{"formula": "rhombohedral Cd2ScBiO6", "sg": "#146", "xc": "r2SCAN", "remark": "without LO-TO splitting", "top optical phonon [cm⁻¹]": 653}
{"formula": "tetragonal ordered InP0.8Sb0.2", "sg": "#119", "case": "-2% equibiaxial strain in (001)", "xc": "PET-OMAD-S (machine-learned potential)", "remark": "without LO-TO splitting", "top optical phonon [cm⁻¹]": 325}
{"formula": "YTaN2O", "sg": "Pmc21", "xc": "r2SCAN", "remark": "without LO-TO splitting", "top optical phonon [cm⁻¹]": 933}
{"formula": "Si3C", "sg": "Imm2", "case": "-4.5% biaxial strain in the (001) plane", "xc": "CHGNet 0.3.0 (machine-learned potential)", "remark": "without LO-TO splitting", "top optical phonon [cm⁻¹]": 777}
{"formula": "cubic ordered Ge0.625Si0.375", "sg": "#215", "xc": "GFN1-xTB (tight binding)", "remark": "without LO-TO splitting", "top optical phonon [cm⁻¹]": 327}
{"formula": "cubic ScZrRuPt", "sg": "#216", "case": "+2% equibiaxial strain in (001)", "xc": "LDA", "remark": "without LO-TO splitting", "top optical phonon [cm⁻¹]": 275}
{"formula": "tetragonal fluorine", "sg": "#87", "case": "at 0.5 GPa", "xc": "r2SCAN+D3(BJ)", "remark": "without LO-TO splitting", "top optical phonon [cm⁻¹]": 1030}
{"formula": "tetragonal BeAuVO4", "sg": "#82", "xc": "r2SCAN", "remark": "without LO-TO splitting", "top optical phonon [cm⁻¹]": 879}
{"formula": "chalcopyrite copper gallium sulfide", "sg": "#122", "xc": "PBEsol", "remark": "without LO-TO splitting", "top optical phonon [cm⁻¹]": 356, "observed": "highest zone-centre phonon 372 cm⁻¹ (chalcopyrite, Raman spectroscopy)"}
{"formula": "cubic Ba2TiSnO6", "sg": "#225", "case": "at 1.5 GPa", "xc": "r2SCAN", "remark": "without LO-TO splitting", "top optical phonon [cm⁻¹]": 768}
{"formula": "orthorhombic PtSi", "sg": "Pnma", "case": "+1% uniaxial strain along [001]", "xc": "MACE-MPA-0 (machine-learned potential)", "remark": "without LO-TO splitting", "top optical phonon [cm⁻¹]": 368}
{"formula": "tetragonal Pb4Bi2O", "sg": "#139", "xc": "BLYP", "remark": "without LO-TO splitting", "top optical phonon [cm⁻¹]": 96}